Formula; Space group; System; Method; Remark; Result; measured
SiCO4; C2, #5; at a pressure of 2.5 GPa; DFT-PBEsol; -; "unit-cell edge length a 8.580 Å; cell length b 5.029 Å; c lattice constant 6.839 Å; density ρ 2.345 g/cm³; mean nearest-neighbor separation 1.406 Å; smallest first-neighbour distance of oxygen 1.208 Å"; -
GaSb; I-4m2; -; PET-OMat-S (machine-learned potential); -; "G_VRH 25.51 GPa; isotropic Young's modulus in the Voigt–Reuss–Hill (VRH) scheme 65.32 GPa; energy relative to wurtzite 171.2 meV per atom"; "GaSb (phase not stated): shear modulus = 34.2 GPa (isotropic average); GaSb (zincblende, F-43m): Young's modulus = 88 GPa (isotropic polycrystal average)"
ordered In0.75Ga0.25Bi; P-43m, #215; -; DFT-PBE; doubtful: it includes the strain energy of another functional's geometry; ΔEf 0.0 eV/atom; -
GaB2As2P; Amm2, #38; -; DFT-HSE06; -; calculated band gap 0.6 eV; -
LaLuAl2O6; P4/nbm, #125; -; DFT-PBEsol; -; calculated direct band gap 3.432 eV; -
RbCuMgF4; P4/mmm, #123; -; SevenNet-0 (machine-learned potential); doubtful: the cell is unstable against strain in DFT; "c11 92.50 GPa; c12 47.58 GPa; c13 2.90 GPa; c33 57.03 GPa; c44 -14.76 GPa"; -
Ag3PS4; Pmn21; -; DFT-r2SCAN; -; "unit-cell edge length a 7.617 Å; cell length b 6.933 Å; c lattice constant 6.455 Å; density ρ 4.703 g/cm³; mean nearest-neighbor separation 2.228 Å; smallest first-neighbour distance of phosphorus 2.042 Å"; a = 7.638, b = 6.853, c = 6.498 Å (single crystal, 296 K, single-crystal XRD, on the paper's own axes)
PZT 50/50; Pmm2, #25; -; DFT-PBEsol; -; average volume per atom 14 A^3/atom; -
Co3NiCu3Zn; P-6m2, #187; at a pressure of 8 GPa; DFT (LDA); -; average volume per atom 10 A^3/atom; -
BaSrHgAs2; P3m1; -; DFT-PBEsol; -; "unit-cell edge length a 4.604 Å; c lattice constant 8.108 Å; density ρ 6.418 g/cm³; mean nearest-neighbor separation 2.984 Å; smallest first-neighbour distance of strontium 3.044 Å; longest Sr bond length in the first coordination shell 3.625 Å"; -
wurtzite zinc(II) oxide; -; -; rigid-ion Morse (force field); -; average volume per atom 12 A^3/atom; volume = 11.90 Å³/atom (293 K, diffraction)
WTiO4; P2/c, #13; -; DFT-r2SCAN; -; calculated band gap 0.0 eV; -
cubic germanium monosulfide; Fm-3m, #225; -; BLYP; -; calculated direct band gap 0.381 eV; GeS (Pnma): smallest direct gap = 1.59 eV (single crystal, 295 K, photoreflectance)
Cs2MnS2; Ibam, #72; uniaxial strain ∥ [001]: +2%, transverse dimensions constant; DFT-PBE; -; total magnetic moment per atom 1.0 μB/atom; -
Ga6N5P; Cm, #8; biaxially strained by +2% in the (001) plane; PET-MAD-S 1.6 (machine-learned potential); -; "energy relative to the unstrained structure 8.659 meV per atom; average in-plane normal stress (+ tensile, − compressive) 5.446 GPa"; -
BaSrTi2O6; P4/mmm; +1.5% biaxial strain in the (001) plane; PET-OMat-S (machine-learned potential); -; "energy relative to the unstrained structure 5.489 meV per atom; average in-plane normal stress (+ tensile, − compressive) 4.483 GPa"; -
ordered Mg0.2Zn0.8Te; R3m, #160; -; r2SCAN+D3(BJ); doubtful: it includes the strain energy of another functional's geometry; ΔEf -0.6 eV/atom; -
AlBNP; Cm; -; DFT-r2SCAN; -; near-Fermi-level density of states (DOS, window half-width ≈ 0.2 eV) 0.088 states/eV per atom; -
IrSn2; Fm-3m; -; DFT-PBEsol; -; "near-Fermi-level density of states (DOS, window half-width ≈ 0.2 eV) 0.428 states/eV per atom; average Fermi velocity 7.670 10⁵ m/s"; -
Cd3SeTe2; Imm2; -; bond-order (force field); -; average volume per atom 32 A^3/atom; -
ZrSSe; C2/m, #12; uniaxial strain ∥ [010]: +1.5%, transverse dimensions constant; GFN1-xTB (tight binding); doubtful: it relaxed to a cell whose proportions differ from the given one's by over 8%; "energy relative to the unstrained structure 1.440 meV per atom; stress along the uniaxial loading direction (positive for tension) 1.319 GPa"; -
In2GaAs3; I-4m2, #119; -; DFT-PBE; -; ΔEf -0.3 eV/atom; -
ordered Cs0.5Rb0.5Cl; P-3m1, #164; biaxially strained by +3% in the (0001) plane; PBE0; -; calculated band gap 6.9 eV; -
MoO3-II; P21/m; +1.6% uniaxial strain along [010]; DFT (LDA); -; calculated direct band gap 2.000 eV; MoO3 (orthorhombic alpha-MoO3, Pnma): smallest direct gap = 3.2 eV (nanostructure, diffuse reflectance spectroscopy)